Computed values

## monoclinic Ba$_6$Y$_2$In$_4$O$_{15}$ (P2/c, monoclinic)
r2SCAN meta-GGA results
formation energy: -2.66 eV/atom

## barite (barium sulfate)
r2SCAN meta-GGA results
bulk modulus: 59 GPa
experimental value: bulk modulus 55 GPa (295 K, Voigt-Reuss-Hill average of measured elastic constants)